Computed values

Hf1 Pt1 S8 Zr2 (P2/m) | r²SCAN+D3(BJ) | enthalpy of formation -1.49 eV atom⁻¹
Hf1 Pt1 S4 (I41md) | PBEsol+SOC | theoretical band-gap energy 0.00 eV
Au1 Zn5 (P4/mmm) | PET-MAD-S 1.6 (machine-learned potential) | volume per atom 14.9 Å^3/atom
Bi3 In1 Se2 Te4 (Imm2) | DFT-LDA (remark: doubtful: it includes the strain energy of another functional's geometry) | enthalpy of formation -0.13 eV atom⁻¹
chalcopyrite copper thiogallate (I-42d), -3.6% biaxial strain parallel to (110), zero out-of-plane strain | HSE06 hybrid DFT | theoretical band-gap energy 2.52 eV [observed: unstrained CuGaS2 (chalcopyrite, I-42d): band gap 2.38 eV (298 K)]
Ga1 V1 Zn1 (P63/mmc) | DFT (PBEsol) | volume per atom 13.8 Å^3/atom
B2 C1 Ni2 U1 (I4/mmm), uniaxial strain ∥ [110]: +2.25% | r2SCAN meta-GGA | net magnetic moment μ 0.00 μB per atom
Mn2N (Pbcn), spins ferromagnetic | r2SCAN meta-GGA (remark: doubtful) | volume per atom 10.0 Å^3/atom
Mo1 S8 Sr1 W5 (P1), at 5 GPa | DFT-LDA | mean density of states in a window of roughly ±0.4 eV centred on EF 0.465 states/eV per atom
Ge1 Li1 N1 O1 (Pmmn) | TASK | me* 0.37 m_e
Fe4 Hf1 Pt1 (F-43m), parallel spin alignment | WC | volume per atom 13.0 Å^3/atom
Au2 Ga1 Mg1 (Fm-3m) | MS1 | mean density of states in a window of roughly ±0.2 eV centred on EF 0.269 states/eV per atom | mean Fermi velocity ⟨vF⟩ 11.76 10⁵ m/s
Ti2SnPtS8 (P2/m), +1% biaxial strain in the (001) plane, other dimensions held | HSE06+D3(BJ) | theoretical smallest direct gap 1.185 eV
dilead silicate (Pb2SiO4) (Pnma), at 2.5 GPa | HSE06 hybrid DFT | theoretical band-gap energy 4.23 eV
Cs2 Ni1 O6 Te1 (P-3m1), at the lattice parameters of Cs2PdTeO6 | HSE06 hybrid DFT | theoretical band-gap energy 2.71 eV
Au1 Hf1 Ni2 Zr1 (Cmmm), +1% (001) biaxial strain | DFT (PBEsol) | E_strain 2.226 meV per atom | average in-plane stress (tensile positive) 2.373 GPa
Ca1 O6 Se1 Ti1 (P-31c) | vdW-DF (remark: doubtful: it includes the strain energy of another functional's geometry) | relative energy vs. P312 ordering -3.593 meV per atom
Bi1 Cu3 Se4 (I-42m) | PET-OMat-S (machine-learned potential) | arithmetic mean of the Voigt and Reuss shear moduli 11.74 GPa | Young's modulus (Voigt–Reuss–Hill average) 32.97 GPa | C11 70.44 GPa | C12 52.69 GPa | C13 52.27 GPa | C33 64.77 GPa
ZrS3 (Cmcm), at 3 GPa | HSE06+D3 | me* 0.71 m_e
LaCu2As2 (P-3m1) | r2SCAN meta-GGA | enthalpy of formation -0.74 eV atom⁻¹
Bi1 Ti1 (P213) | r2SCAN meta-GGA | ν_VRH 0.315 | polycrystalline longitudinal elastic wave velocity vl 3.867 km/s | transverse elastic wave velocity in the polycrystal 2.010 km/s | Debye temperature (elastic) 240.6 K
La2Ir4GeSi3 (P-4m2), -1.2% biaxial strain in the (001) plane | N12 (remark: doubtful) | mean density of states in a window of roughly ±0.2 eV centred on EF 0.600 states/eV per atom
aluminum orthoarsenate (AlAsO4) (C2221), -3% biaxial strain parallel to (001), zero out-of-plane strain | BLYP | theoretical smallest direct gap 4.393 eV
Al1 La1 O6 Sc1 Y1 (R3), uniaxial strain ∥ [11-20]: -1% | HSE06 hybrid DFT | theoretical band-gap energy 5.99 eV
ditantalum pentoxide (Ta2O5) (C2/m), at 12 GPa | TPSS | strong-absorption edge at α = 10 × 10⁴ cm⁻¹ 3.385 eV | R at 589 nm 18.18 % | real refractive index (589 nm) 2.486 | imaginary refractive index (589 nm) 0.001 | real refractive index (193 nm) 1.953 | imaginary refractive index (193 nm) 1.209 [observed: Ta2O5 (phase not stated) at ambient pressure: refractive index 2.24 (single crystal, at 514.5 nm)]
Mn1 Ta2 (I4/mmm) | HSE06 hybrid DFT (remark: without LO-TO splitting) | highest Γ-point phonon frequency 282 1/cm
Al3 Cu1 Pt1 Ru1 (Pmm2) | SCAN+rVV10 | net magnetic moment μ 0.28 μB per atom
Bi3 La2 Pt1 Rh4 (P-4m2) | MACE-MPA-0 (machine-learned potential) (remark: without LO-TO splitting) | highest Γ-point phonon frequency 182 1/cm
Al2 Ga1 Zr1 (P4/mmm) | vdW-DF2 (remark: without LO-TO splitting) | highest Γ-point phonon frequency 272 1/cm
HfTiPd2Ge4 (P4mm), on the lattice of HfTiNi2Ge4 | MACE-MPA-0 (machine-learned potential) | C44 85.46 GPa | ν_VRH 0.327 | polycrystalline longitudinal elastic wave velocity vl 5.415 km/s | transverse elastic wave velocity in the polycrystal 2.743 km/s | Debye temperature (elastic) 367.0 K
Ca1 O3 W1 (Imma) | r2SCAN meta-GGA | theoretical band-gap energy 0.00 eV
thallium monotelluride (TlTe) (I4/mcm) | r2SCAN meta-GGA | volume per atom 34.4 Å^3/atom [observed: TlTe (P42/nmc): volume 31.97 Å³/atom (diffraction)]